DFT results

When ordered Hf₀.₂₅Zr₀.₅Ti₀.₂₅O₂ (C222) is calculated with PBEsol0, the theoretical band gap Eg is 5.30 eV. When InAl₅N₆ (R32) is calculated with PBEsol, the theoretical band gap Eg is 2.07 eV. When FeSi-type RuSi (P213) is calculated with r2SCAN+SOC, the theoretical band gap Eg is 0.22 eV. In the lab, RuSi (P213) shows a band gap of 0.26 eV (electrical transport). When ordered MnSe₀.₅Te₀.₅ (P4mm) is calculated with r2SCAN, the theoretical band gap Eg is 0.00 eV. In experiments on MnSe0.5Te0.5 (alloy, P63mc), the band gap is 2.7 eV (film, UV-visible optical transmission). We ran PBE0 on ordered TlGaS₀.₇₅Se₁.₂₅ (P3m1) (-1% biaxial strain in the (0001) plane) and found that its theoretical band gap Eg is 1.45 eV. We ran PBEsol on Ta₂Nb₂AsBi₃ (C2) (+2% biaxial strain in the (001) plane) and found that its theoretical band gap Eg is 0.00 eV. We ran r2SCAN on NaCuO₂ (sodium cuprate(III)) (P4/mmm) and found that its theoretical band gap Eg is 0.00 eV. We ran RPBE on Sr2SnNbO6 (P4/mmm) and found that its theoretical band gap Eg is 0.00 eV. When CdHgZnS3 (P3m1) (-1.2% biaxial strain in the (0001) plane) is calculated with PBE0, the theoretical band gap Eg is 2.02 eV. We ran vdW-DF-C09 on Ge₂In₂STe₄ (R3m) and found that its theoretical band gap Eg is 0.00 eV. When WNbSi₄ (Cmme) is calculated with SCAN, the theoretical band gap Eg is 0.00 eV. We ran r2SCAN+D3(BJ) on SiSSe (P1) (on the lattice of GeSSe) and found that its theoretical band gap Eg is 3.01 eV.